First-principles data

With r2SCAN meta-GGA, we obtain for RbCoF6 in R-3m, rhombohedral a volume per atom of 15.1 Å³/atom.

Calculations on TaP in I41md, tetragonal with SevenNet-l3i5 (machine-learned potential) (remark: without LO-TO splitting) yield a maximum zone-center phonon frequency (no LO-TO splitting) of 328 cm⁻¹. Experiment gives TaP (I41md) a highest zone-centre phonon of 411 cm⁻¹ (single crystal, Raman at room temperature).

Calculations on HgBe4S5 in I-4m2, tetragonal (-3% uniaxial strain along [110], other dimensions held) with DFT (PBEsol) (remark: without LO-TO splitting) yield a maximum zone-center phonon frequency (no LO-TO splitting) of 656 cm⁻¹.

Calculations on RbHS in Cmcm, orthorhombic with r2SCAN meta-GGA yield a static dielectric constant ε_0 of 5.7.